Calculated properties

- bismuth iron oxide (#161), opposite spins on successive (0001) layers: PBE net magnetization 0.00 μB per atom; vs measured: BiFeO3 (perovskite): saturation moment per atom 0.01 μB (in a saturating field, 5 K, weak ferromagnetism of canted antiferromagnet, epitaxial film, SQUID magnetometry)
- ZnSiAsSb (#160): PBE+rVV10L calculated band gap Eg 0.00 eV
- titanium orthosilicate (#65): r²SCAN electron band mass 0.92 m0
- Ni3Sn4 (#12), biaxially strained by +1.6% in the (010) plane: PET-OMAD-S (machine-learned potential) volume 17.7 A^3/atom; vs measured: unstrained Ni3Sn4 (C2/m): volume 17.86 Å³/atom (diffraction)
- CsO3Cl (#62), biaxially strained by +1.2% in the (001) plane: r²SCAN longest Cs bond length in the first coordination shell 3.355 Å
- Mg3ZnCd2S3Se3 (Cm), -3% uniaxial strain along [010]: PBE volume 24.9 A^3/atom
- Sc2OSeTe (P1): PBE (remark: doubtful: it includes the strain energy of another functional's geometry) relative energy vs. R3m ordering -0.144 meV per atom
- nickel monosilicide (#59), -0.75% uniaxial deformation along [100]: r²SCAN (remark: without LO-TO splitting) highest optical phonon frequency at Γ 420 cm^-1; vs measured: NiSi (Pnma): highest zone-centre phonon 398 cm⁻¹ (film, Raman scattering at room temperature)
- L12 Fe3Ga, ferromagnetically ordered: PBEsol volume 11.8 A^3/atom; vs measured: Fe3Ga (Pm-3m): volume 12.67 Å³/atom (diffraction)
- Mg2ZnO3 (#164), -1% uniaxial deformation along [0001]: PBE lattice constant a 3.034 Å, unit-cell edge length c 7.321 Å, ρ_calc 4.608 g/cm³, mean NN distance 2.124 Å, shortest Zn–neighbor distance in the first coordination shell 2.162 Å, longest Zn bond length in the first coordination shell 2.162 Å
- Sr2Au2SiGe (#25), at the lattice parameters of Sr2Cu2SiGe: PBE density of states within about 0.2 eV of the Fermi energy 0.465 states/eV per atom
- CsCdF2I (Pmmm), on the lattice of CsPbF2I: PBE calculated Eg^dir 1.832 eV
- Ba2YInSe5 (#36), biaxially strained by -0.5% in the (001) plane: LDA orientationally averaged effective hole mass (harmonic average) 0.441 m0
- delta-molybdenum mononitride (#186), biaxially strained by +2% in the (0001) plane: PBE volume 10.4 A^3/atom; vs measured: unstrained MoN (P63mc): volume 10.01 Å³/atom (diffraction)
- ordered Sn0.25Ge0.75Se, isolated sheet: PBE+SOC orientationally averaged effective hole mass (harmonic average) 0.209 m0
- Ba2NbSnO6 (#123): MACE-MPA-0 (machine-learned potential) formation enthalpy -2.62 eV atom⁻¹
- ordered Si0.875Ge0.125 (#215): PET-MAD-S 1.6 (machine-learned potential) empirical Vickers hardness estimate 8.173 GPa, polycrystalline longitudinal sound velocity 7.581 km s⁻¹, polycrystalline shear wave velocity 4.452 km s⁻¹, ΘD (elastic) 537.1 K
- MoCoAl2 (#123): MACE-MPA-0 (machine-learned potential) incompressibility 172 GPa
- full-Heusler FeCo2In, +2% uniaxial deformation along [111]: RPBE calculated band gap Eg 0.00 eV
- AuSbS2 (#156), at 2 GPa: PBEsol lattice constant a 4.416 Å, unit-cell edge length c 5.749 Å, ρ_calc 6.548 g/cm³, mean NN distance 2.433 Å, shortest S–neighbor distance in the first coordination shell 2.433 Å, longest S bond length in the first coordination shell 2.601 Å
- LiNiHf2F11 (#12): PBE+U lattice constant a 8.859 Å, b-axis length 6.619 Å, unit-cell edge length c 7.778 Å, lattice angle β of the conventional cell 116.9 deg
- YCoGa5 (#123), at 1.5 GPa: r²SCAN (remark: without LO-TO splitting) highest optical phonon frequency at Γ 266 cm^-1
- GeSe2 (P42/nmc), on the lattice of GeS2: HSE06 calculated Eg^dir 1.436 eV; vs measured: unstrained GeSe2 (P21/c): band gap 2.5 eV (crystalline)
- Ge3Pb2C3 (#156): PET-OMat-S (machine-learned potential) arithmetic mean of the Voigt and Reuss shear moduli 39.12 GPa, modulus of elasticity (Hill average) 100.6 GPa, elastic stiffness coefficient c11 234.6 GPa, elastic stiffness coefficient c12 58.79 GPa, elastic stiffness coefficient c13 7.26 GPa, elastic stiffness coefficient c33 133.7 GPa